NaFeW2O8 (P2/c): calculated and measured properties

Band gap. Calculations give 2.73 eV with r²SCAN+U and 3.70 eV with HSE06. Measurements give 2.3 eV (powder, optical).